Calculated properties

Si6CSn2Ge3 [C2], +1.6% biaxial strain in the (001) plane, other dimensions held | r2SCAN meta-GGA | mean distance to the nearest neighbour: 2.247 Å | shortest distance from Ge to its first shell of neighbours: 2.371 Å | longest distance from Ge to its first shell of neighbours: 2.545 Å
BiSbSe2Te [P21/m] | LDA (VWN) | theoretical smallest direct gap: 0.446 eV; vs measured: BiSbSe2Te (alloy, R-3m): band gap = 0.26 eV (5 K, onset of infrared transmittance)